Simulation summary

crystal  symmetry  system  method  remark  result  measured
TaRuCo₂  No. 123  Ru_{Ta}× center, 32-atom cell, chemical potentials of the pure elements  PET-OMat-S (machine-learned potential)  -  ΔE_f 1.79 eV  -
HfTiO₄ (hafnium titanate)  No. 119  (100) surface plane, 5.8 Å thick layer  DFT-PBE  doubtful: it includes the strain energy of another functional's geometry  E_surf 0.74 J/m^2  -
willemite-II silicon nitride  No. 220  Sb_{Si} center, 1 in every 12 substituted  DFT-PBEsol  -  cell length a 6.564 Å; average distance from the dopant site to its 4 nearest neighbors 2.083 Å; ΔV/V (per-atom volumes) 5.041 %  -
Mg₄ZrGeO₈  No. 82  -  DFT-PBEsol  -  volume 13.0 Å3/atom  -
vacancy-ordered double perovskite cesium tin(IV) bromide  -  -  HSE06@PBE  -  theoretical band gap 2.35 eV  -
MgCdTe₂(112̄0)  No. 160  9.2 Å thick layer  HSE06@PBE  -  electron affinity 3.41 eV  -
fcc scandium  -  Hf_{Sc} center, 1 in every 27 substituted  DFT-PBEsol  -  substitution energy 0.06 eV  -
K₄IBr₂Cl  No. 139  -  GW (G₀W₀@PBE)  -  theoretical band gap 6.24 eV  -
Na₄SSe(101)  No. 123  11.5 Å thick layer  PBE+D3(BJ)  doubtful: it includes the strain energy of another functional's geometry  E_surf 0.40 J/m^2  -
HgCdSTe  No. 156  -  Stillinger-Weber (force field)  -  volume 29.0 Å3/atom  -
RuNi  No. 166  -  DFT-PBEsol  -  volume 12.0 Å3/atom  -
pyrite-type PtP2  Pa-3  (001) surface, 5.7 Å film  DFT-PBEsol  -  electron affinity 4.94 eV  -
Ca₃Ag₃P₂As  No. 143  Agᵢ× center, 27-atom cell, chemical potentials of the pure elements  DFT (LDA)  doubtful: it includes the strain energy of another functional's geometry  ΔE_f 3.20 eV  -
K₃TeH  No. 221  -  DFT-PBEsol  -  volume 29.5 Å3/atom  -
ZrTiO₄ (zirconium titanate)  No. 7  -  DFT-PBEsol  -  theoretical band gap 2.89 eV  ZrTiO4 (alloy, Pbcn): band gap = 3.65 eV (diffuse reflectance at room temperature)
Ag₄AlGa₃O₈  No. 166  -  DFT-PBEsol  -  bulk modulus B 160 GPa  -